Calculated properties

We ran DFT-PBEsol on Na5LiCl4Br2 (C2) and found that its ρ is 2.612 g/cm^3, its average nearest-neighbour interatomic distance is 2.731 angstrom, its lattice parameter along the a axis is 6.924 angstrom, its unit cell dimension b is 11.96 angstrom, its unit cell dimension c is 6.919 angstrom and its interaxial angle β in the conventional cell is 110.0 °.
We ran DFT-PBEsol on a (100)-oriented beta-AlGaO3 surface (C2/m) (11.8 Å thick) and found that its VBM depth below vacuum is 6.88 eV.
When an In_Cd center in CdZnTe2 (P3m1) (11.1% In substitution) is calculated with DFT (LDA), the calculated widest band gap in the vicinity of the Fermi level is 0.499 eV and the calculated energy separation between the highest filled and lowest empty states is 0.000 eV.
When the (110) surface of ScInN2 (P4/mmm) (9.1 Å film) is calculated with DFT-PBEsol (remark: doubtful: the gap is so narrow that the bands may be crossed or inverted), the calculated E_g is 0.13 eV.
When Ag2Bi2TeSCl4 (Amm2) is calculated with DFT (LDA), the m_h* (harmonic average over directions) is 0.943 m_e.
We ran DFT-PBEsol on the (10-10) surface of BaCl2 (P-62m) (13.8 Å film) and found that its E_surf is 0.28 J m-2.
We ran revPBE+D3(BJ) on a (11-20)-oriented Li2SnN2 surface (P-3m1) (8.1 Å thick) and found that its EA is 3.50 eV.
We ran DFT-PBE on a (100)-oriented Ge2Si5C surface (I-4) (13.2 Å thick) and found that its EA is 4.42 eV.
We ran PBE+D3 on a sheet of GaS (R3m) (1 layer) and found that its calculated E_g is 2.59 eV. Experimentally, GaS (3-layer polytype, R3m) has a band gap of 2.53 eV (nanostructure, optical).
We ran DFT-r2SCAN on a (11-20)-oriented Hg2SeTe surface (R3m) (4.6 Å thick) and found that its calculated E_g is 1.45 eV.
When Cd3ZnSe4 (P-43m) is calculated with PET-OMAD-S (machine-learned potential), the volume per atom is 26.6 Å³/atom.
When cubic cadmium sulphide (F-43m) is calculated with DFT-PBE, the polycrystalline shear modulus in the Voigt-Reuss-Hill approximation is 17.40 GPa, the Hill Young's modulus E_H is 47.12 GPa, the elastic stiffness c11 is 66.83 GPa, the elastic stiffness c12 is 47.47 GPa and the elastic stiffness c44 is 25.75 GPa. As measured, CdS (hexagonal, P63mc) has a shear modulus of 15 GPa (293 K, polycrystal average from single-crystal data) and a Young's modulus of 42 GPa (293 K, polycrystal average from single-crystal data).